First-principles data

Within DFT (r2SCAN), Ti8C4N3 (space group #12) is found to have an atomic volume of 10.4 Å³ per atom.
Within r²SCAN+rVV10, Au3NbTe4 (space group #215) is found to have an atomic volume of 29.9 Å³ per atom.
Sn2TeBr2 (space group #166) was studied in r²SCAN+rVV10, where its atomic volume equals 33.1 Å³ per atom.
ZnPdO3 (space group #12) was studied in r²SCAN+rVV10, where its atomic volume equals 11.1 Å³ per atom.
Within DFT (r2SCAN), MoReOs6 (space group #187) is found to have an atomic volume of 14.2 Å³ per atom.
Within DFT (r2SCAN), Ti6Si2B (space group #189) is found to have an atomic volume of 14.6 Å³ per atom. Measurements on Ti6Si2B (P-62m) find a volume of 14.86 Å³/atom (diffraction).
CsAl(CN2)2 (space group Fdd2) (no spin) was studied in DFT (r2SCAN), where its atomic volume equals 20.5 Å³ per atom.
Within r²SCAN+U, Sr2WO5 (space group #19) is found to have an atomic volume of 13.8 Å³ per atom.
CuMgF4 (space group #65) was studied in r²SCAN+U, where its atomic volume equals 11.3 Å³ per atom.
Zr3N2 (space group #167) was studied in DFT (r2SCAN), where its atomic volume equals 14.5 Å³ per atom.
Within r²SCAN+rVV10, CdSi5As2 (space group #115) is found to have an atomic volume of 21.8 Å³ per atom.
Within r²SCAN+rVV10, AgTe (space group Pbca) is found to have an atomic volume of 27.0 Å³ per atom. In the lab, AgTe (Pnma) shows a volume of 25.74 Å³/atom (diffraction).
Within DFT (r2SCAN), Zn2Be11S12 (space group I-4m2) is found to have an atomic volume of 14.9 Å³ per atom.
Within HSEsol, Cs2P4O11 (space group #18) is found to have an atomic volume of 20.7 Å³ per atom.
Within DFT (r2SCAN), Be3TiN3 (space group P63/mmc) is found to have an atomic volume of 7.6 Å³ per atom.
LiO2 (space group #166) was studied in DFT (r2SCAN), where its atomic volume equals 9.0 Å³ per atom. In the lab, LiO2 (Fm-3m) shows a volume of 8.59 Å³/atom (diffraction).